DFT results

AgSe$_3$Ta (Cmcm) by MVS -> D(E) averaged from about 0.2 eV below to about 0.2 eV above E$_F$ 0.022 states/eV per atom
C$_4$HfMoNb$_2$ (P2/m) by PET-OMat-S (machine-learned potential) -> Voigt–Reuss–Hill shear modulus 168.7 GPa, polycrystalline Young's modulus (Hill) 421.3 GPa, Voigt-Reuss-Hill Poisson ratio ν$_{VRH}$ 0.249, aggregate compressional wave velocity V$_P$ 7.381 km/s, speed of sound (shear waves, polycrystal) 4.268 km/s, Debye characteristic temperature from elastic data 626.8 K
AlCo$_3$W$_2$ (Cmmm), ε$_{biax}$ = -3.6% in the (001) plane by EAM (force field) (remark: doubtful: it relaxed to a cell whose proportions differ from the given one's by over 8%) -> lowest zone-center optical phonon frequency (negative if imaginary) 64.97 cm-1
Al4Se3S3 (Cm), -1% uniaxial strain along [001] by revPBE0 -> calculated direct gap E$_g$,dir 3.184 eV
Mg3Y3PtSi2 (P-62m) by GAM -> ΔE$_f$ -0.47 eV per atom
BO$_4$V (I4$_1$/amd) by DFT (LDA) -> Debye characteristic temperature from elastic data 1075 K
cobalt monosilicide (Pnma) by DFT-HSE06 -> V/N 11.1 Å3/atom
SnO2 (C2/m) by DFT-r2SCAN -> V/N 12.8 Å3/atom; vs measured: SnO2 (P42/mnm): volume = 11.91 Å³/atom (diffraction)
Ca$_2$CuZn$_3$ (R$\bar{3}$m) by r²SCAN+SOC -> ΔE$_f$ -0.22 eV per atom
Ca$_2$CuGa (Fm$\bar{3}$m) by DFT-r2SCAN -> lowest zone-center optical phonon frequency (negative if imaginary) 62.93 cm-1, electron-phonon interaction constant lambda 0.626, electron mean free path at room temperature 4.560 nm
Al$_5$Cu$_3$ (P2/m) by DFT-PBEsol -> electron-phonon interaction constant lambda 0.345, electron mean free path at room temperature 14.28 nm
rhombohedral boron nitride, under uniaxial strain of -3% in the [11$\bar{2}$0] direction by GFN1-xTB (tight binding) -> V/N 9.1 Å3/atom; vs measured: unstrained BN (F-43m): volume = 5.91 Å³/atom (diffraction)
K4CdP2 (R-3m) by DFT-r2SCAN -> calculated band-gap energy 1.17 eV
Na4H2O2BrCl (Pm) by HSE06+BSE -> E$_b$^exc of the direct-exciton ground state 0.832 eV, energy of the first bright exciton 4.193 eV, 589 nm refractive index with excitonic contributions included 1.773
Al$_2$GaN$_6$Y$_3$ (P3m1) by DFT-HSE06 -> lowest zone-center optical phonon frequency (negative if imaginary) 44.08 cm-1
BGaIn$_2$Sb$_4$ (Pmm2) by DFT-PBEsol -> ΔE$_f$ 0.16 eV per atom
MgRh$_5$ (R32) by DFT-HSE06 (remark: without LO-TO splitting) -> highest optical phonon frequency at Γ 331 cm-1
SrGaB2S6 (R-3) by TM (remark: doubtful: it includes the strain energy of another functional's geometry) -> ΔE$_f$ -0.70 eV per atom
LaSeO3F (P21/m) by DFT-HSE06 -> cell parameter a 4.695 Å, lattice parameter b 7.396 Å, c 6.828 Å, calculated density 4.017 g/cc, mean nearest-neighbour distance 1.903 Å, cell angle beta (conventional cell) 96.55 °
BiNa$_2$O$_4$Y (P2/m) by DFT-PBEsol -> low-frequency dielectric constant 37.7
AgAl$_2$Sc$_3$Se$_8$ (R3m) by DFT-r2SCAN -> calculated direct gap E$_g$,dir 0.729 eV
Ba$_3$Bi$_2$Se$_6$ (R$\bar{3}$m) by r²SCAN+rVV10 -> lowest zone-center optical phonon frequency (negative if imaginary) 20.32 cm-1
BiInO$_2$Sc (I4mm) by DFT-HSE06 -> V/N 18.3 Å3/atom
AlCu$_2$Ir (F$\bar{4}$3m) by DFT-PBEsol -> D(E) averaged from about 0.2 eV below to about 0.2 eV above E$_F$ 0.355 states/eV per atom, average Fermi velocity 7.176 10⁵ m/s, elastic stiffness constant C$_{11}$ 189.9 GPa, elastic stiffness constant C$_{12}$ 203.1 GPa, elastic stiffness constant C$_{44}$ 116.0 GPa